Simulation summary

According to r2SCAN+U, yttrium chromium tantalum oxide (YCrTaO$_{6}$) (space group P$\bar{3}$1c) has a density of 6.35 g/cm³.
According to DFT (r2SCAN), KNaNb$_{2}$O$_{6}$ (KNN) (space group Pm) has an energy above hull of 12 meV/atom, a cohesive energy of 5.93 eV/atom and a density of 4.49 g/cm³. Measurements on K0.5Na0.5NbO3 (alloy, Amm2) find a density of 4.46 g/cm³ (hot-pressed, dense ceramic).
At the DFT (r2SCAN) level, koutekite (Cu$_{5}$As$_{2}$) shows a states at the Fermi level per eV per atom of its element (Cu 3d) of 0.13, a states at the Fermi level per eV per atom of its element (As 4s) of 0.041 and a states at the Fermi level per eV per atom of its element (As 4p) of 0.52.
At the DFT (r2SCAN) level, ErNi2Al3 (space group P6/mmm) shows a reflectance (450 nm) of 41 %, a reflectance (550 nm) of 49 %, a reflectance (633 nm) of 46 % and a reflectance (650 nm) of 47 %.
According to hybrid DFT (HSE06), Ba$_{5}$Co$_{5}$O$_{13}$F (space group Cc) has a theoretical least direct gap of 2.00 eV.
At the r2SCAN+rVV10 level, barium silver arsenide (Ba$_{3}$Ag$_{2}$As$_{4}$) (space group C2/m) shows a nearest neighbours (Ag–As) of 2.57 Å, a nearest neighbours (As–As) of 2.57 Å and a nearest neighbours (Ba–As) of 3.35 Å.
According to r2SCAN+U, cesium cadmium molybdenum fluoride (CsCdMoF$_{6}$) (space group Imma) has a hole mass (along c) of 42 m_e.
At the DFT (r2SCAN) level, strontium aluminum silicide (Sr$_{2}$Al$_{7}$Si) (space group P$\bar{4}$m2) shows a plasma frequency of 4.48 eV, a rms Fermi velocity of 8.71 ×10⁵ m/s, a resistivity times mean free path of 23.8 ×10⁻¹⁶ Ω m², a lowest plasma frequency of 1.43 eV, a highest plasma frequency of 5.40 eV and a resistivity times mean free path along best axis of 16.8 ×10⁻¹⁶ Ω m².
At the DFT (r2SCAN) level, magnesium titanium rhodium boride (MgTi$_{2}$Rh$_{5}$B$_{2}$) (space group P4/mbm) shows a nearest neighbours (Rh–B) of 2.13 Å, a nearest neighbours (Ti–B) of 2.59 Å and a nearest neighbours (Mg–Rh) of 2.60 Å.
At the DFT (r2SCAN) level, recoil-free γ-ray resonance absorption by tin-119 in V$_{4}$SnC$_{2}$S (space group P$\bar{6}$m2) shows an isomer shift against CaSnO3 or SnO2 (Sn) of 2.02 mm/s, a quadrupole splitting (Sn) of 2.30 mm/s, a field gradient Vzz (Sn) of -27.7 ×10²¹ V/m² and a field gradient's asymmetry (Sn) of 0.00.
At the hybrid DFT (HSE06) level, RbKGeBr$_{4}$ (space group I4mm) shows a theoretical band gap of 1.54 eV.
At the DFT (r2SCAN) level, ferroelectric lead bismuth niobate shows an electrons per atom (filled shells, Pb 6s) of 1.9, a band centre from the valence band top (filled shells, Pb 6s) of -5.01 eV, an electrons per atom (filled shells, Pb 6p) of 0.8, a band centre from the valence band top (filled shells, Pb 6p) of -3.34 eV, an electrons per atom (filled shells, Bi 6s) of 1.7 and a band centre from the valence band top (filled shells, Bi 6s) of -8.18 eV.
According to r2SCAN+rVV10, RbAgZrBr6 (space group P-31c) has a distance to the next valence band of 0.00 eV.
According to DFT (r2SCAN), Cu2O2F (space group C2/c) has a mean Bader basin volume (Cu) of 9.4 Å³, a mean Bader basin volume (O) of 12.1 Å³ and a mean Bader basin volume (F) of 12.1 Å³.
According to DFT (r2SCAN), BaHgO2 (space group P6322) has a gap slope with pressure of 23.8 meV/GPa, a theoretical gap slope with log volume of -1.29 eV, a theoretical least direct gap slope with log volume of -1.96 eV and a hydrostatic bulk modulus of 54.3 GPa.
At the r2SCAN+rVV10 level, Ag2CdBr2Cl2 (space group Pmn21) shows a mean electron mass of 0.34 m_e.
At the DFT (r2SCAN) level, CrNiPd$_{4}$ intermetallic (space group C2/m) shows a resistivity times mean free path along worst axis of 15.1 ×10⁻¹⁶ Ω m² and a spin polarisation of current of 18 %.
According to r2SCAN+U shifted to the HSE06 gap, Ca3Mn2Ge3O12 (space group I41/a) has a refractive index at long wavelengths of 1.91, an electronic permittivity of 3.65, a refractive index at 589 nm of 1.97, a birefringence at long wavelengths of 0.010, a birefringence at 589 nm of 0.015 and a Abbe number of 15. In the lab, Ca3Mn2Ge3O12 (I41/a) shows a size of the birefringence of 0.011 (tetragonal garnet, single crystal, at 632.8 nm, nz - ny, light along [100], low temperature antiferromagnetic state, approximate).
At the DFT (r2SCAN) level, EuBiO$_{2}$I (space group P2$_{1}$/m) shows a volume of 24.5 Å³/atom.
At the hybrid DFT (HSE06) level, Al$_{3}$BN$_{4}$ (space group Cm) shows a theoretical least direct gap of 5.29 eV and a theoretical band gap with spin-orbit coupling of 5.29 eV.
According to r2SCAN+rVV10, Bi$_{2}$Te$_{3}$ (bismuth(III) telluride) (space group R$\bar{3}$c) has a bulk modulus of 42 GPa. In experiments on Bi2Te3 (R-3m), the bulk modulus is 37.4 GPa (at room temperature).
At the DFT (r2SCAN) level, hafnium nickel antimonide (HfNi$_{6}$Sb) (space group P4/mmm) (remark: metallic, and in good metals electrons carry most of the heat) shows an electronic thermal conductivity by Wiedemann Franz at 300 K of 25 W/(m K), a bulk over shear modulus of 2.17, a longitudinal sound speed of 5.38 km/s, a transverse sound speed of 2.87 km/s, a mean sound speed of 3.21 km/s, a Debye temperature of 411 K and a minimum lattice thermal conductivity of 1.1 W/(m K).
According to DFT (r2SCAN), In$_{8}$GaBi$_{2}$ intermetallic (space group Immm) has a states at the Fermi level per eV per atom of its element (In 5s) of 0.12, a states at the Fermi level per eV per atom of its element (In 5p) of 0.28, a states at the Fermi level per eV per atom of its element (Ga 4s) of 0.083, a states at the Fermi level per eV per atom of its element (Ga 4p) of 0.40, a states at the Fermi level per eV per atom of its element (Bi 6s) of 0.046 and a states at the Fermi level per eV per atom of its element (Bi 6p) of 0.41.
At the DFT (r2SCAN) level, lithium manganese sulfide (Li$_{2}$MnS$_{3}$) (space group C2/m) shows a largest spin moment within a sphere of 2.99 μB.